{"formula": "WNiP₂", "sg": "P6₃/mmc, no. 194", "xc": "DFT (r2SCAN)", "r2SCAN electron-phonon resistivity at 300 K in the lowest-resistivity direction [μΩ-cm]": 21.33}
{"formula": "BaBi2", "sg": "Fd-3m", "xc": "DFT (r2SCAN)", "ρ_calc [g/cm^3]": 8.39, "signed distance to the hull of all other phases (positive above) [meV atom⁻¹]": 135, "E_coh [eV/atom]": 2.87, "D(EF) [per eV per atom]": 0.54}
{"formula": "BaCdSiTe4", "sg": "I-4", "xc": "a fit to the RPA's screening (on r2SCAN's bands)", "reciprocal screening length [Å⁻¹]": 1.15}
{"formula": "ZnGaPS", "sg": "Pmn2₁, no. 31", "xc": "a calculation of effective masses (r2SCAN on HSE06's structure, without spin-orbit coupling)", "smallest principal effective mass of holes [m_e]": 0.16, "energy separation between the highest and second-highest valence bands at the VBM k-point [eV]": 0.18, "smallest splitting between the lowest and next conduction bands near the conduction band minimum [eV]": 0.18, "smallest energy separation to the next band among states near the valence band maximum [eV]": 0.12, "average effective mass of the heavier carrier (r2SCAN) [m_e]": 0.39}
{"formula": "Au₃Sc₂InO₆", "sg": "P6₃/mcm, no. 193", "xc": "r2SCAN+rVV10", "magnetic moment [μB/atom]": 0.00}
{"formula": "KCu₃Te₃", "sg": "Pm3̄n, no. 223", "xc": "r2SCAN+rVV10", "ω_max(Γ) without LO-TO splitting [1/cm]": 229, "wavenumber of the softest optical phonon [1/cm]": 37, "in-phase vibration frequency of K and its periodic replicas [1/cm]": 50}
{"formula": "K₂BeVF₆", "sg": "Fm3̄m, no. 225", "xc": "r2SCAN+U", "remark": "the magnetic order is undecided", "magnetic moment [μB/atom]": 0.30}
{"formula": "LuMgF₅", "sg": "C2/c, no. 15", "xc": "DFT (r2SCAN)", "volume [Å^3/atom]": 13.6}
{"formula": "sodium metatantalate", "sg": "Imma, no. 74", "xc": "r2SCAN+rVV10", "electron effective mass for density of states calculations [m_e]": 1.648, "effective electron mass mn* in the direction of lowest mass [m_e]": 0.32, "electron effective mass in the heaviest direction [m_e]": 34.94, "splitting between the lowest and next conduction bands at the conduction band minimum [eV]": 0.12, "density of states effective mass of holes mdh [m_e]": 4.237, "smallest principal effective mass of holes [m_e]": 1.149}
{"formula": "MgIrSb", "sg": "F-43m", "xc": "DFT (r2SCAN)", "r2SCAN superconducting gap anisotropy on the Fermi surface [%]": 35, "ξ0 (clean limit, r2SCAN) [nm]": 418, "defect-free London length λL [nm]": 38, "λ⟨ω²⟩ (r2SCAN) [meV²]": 120, "α²F-weighted log-average phonon energy from r2SCAN [meV]": 10.6}
{"formula": "BaHg", "sg": "Pm3̄m, no. 221", "xc": "DFT (r2SCAN)", "r2SCAN square-wire resistivity ρ (w = 8 nm, T = 300 K) [μΩ-cm]": 34.0}
{"formula": "K₃Au₃P₂", "sg": "R3̄m, no. 166", "xc": "r2SCAN+rVV10", "frequency of the lowest-lying optic mode at the zone centre [1/cm]": 45, "ω_max(Γ) with LO–TO splitting [1/cm]": 348}
{"formula": "m-lanthanum orthovanadate", "xc": "G0W0 with the Bethe-Salpeter equation (from r2SCAN)", "remark": "estimated for the indirect exciton, with the direct one at 4.32 eV", "computed optical band gap (G0W0-BSE) [eV]": 4.19, "observed": "band gap = 3.5 eV (monoclinic monazite, powder)"}
{"formula": "RbBr2Cl", "sg": "R3m", "xc": "hybrid DFT (HSE06)", "computed minimum direct band gap [eV]": 3.50}
{"formula": "YbAg", "sg": "Pm-3m", "xc": "DFT (r2SCAN)", "bulk modulus [GPa]": 53}
{"formula": "LiMg2AlTe4", "sg": "I-4", "case": "carriers: holes", "xc": "a thermal average over PBEsol's bands (fitted to HSE06's, with spin-orbit coupling)", "hole conductivity effective mass (HSE06 bands) [m_e]": 0.903}
{"formula": "LuCuTe2", "sg": "P21/m", "xc": "r2SCAN+rVV10, averaged at 300 K", "average hole effective mass [m_e]": 0.34}
{"formula": "CdTl₂Sb", "sg": "P4/nmm, no. 129", "xc": "DFT (r2SCAN)", "ρ_calc [g/cm^3]": 9.20, "D(EF) [per eV per atom]": 0.428}
{"formula": "Sn2Sb2Te3Se2", "sg": "P-3m1", "xc": "r2SCAN+rVV10", "formation enthalpy [eV/atom]": -0.22}
{"formula": "FeHfTe", "sg": "F-43m", "xc": "r2SCAN+rVV10", "computed band-gap energy [eV]": 1.40}
{"formula": "NbCr₂Al", "sg": "P4₂/mmc, no. 131", "xc": "DFT-PBEsol", "magnetic moment [μB/atom]": 0.00}
{"formula": "NaAcTi₂O₆", "sg": "Amm2, no. 38", "xc": "DFT (r2SCAN)", "electronic contribution to the dielectric constant": 5.49, "frequency of the lowest-lying optic mode at the zone centre [1/cm]": 55, "ω_max(Γ) with LO–TO splitting [1/cm]": 916, "in-phase vibration frequency of Na and its periodic replicas [1/cm]": 121}
{"formula": "Li2TlLuO4", "sg": "I-4m2", "xc": "DFT (r2SCAN)", "magnetic moment [μB/atom]": 0.00}
{"formula": "Na₂CdSiO₄", "sg": "I4̄2m, no. 121", "xc": "DFT (r2SCAN)", "volume [Å^3/atom]": 13.5}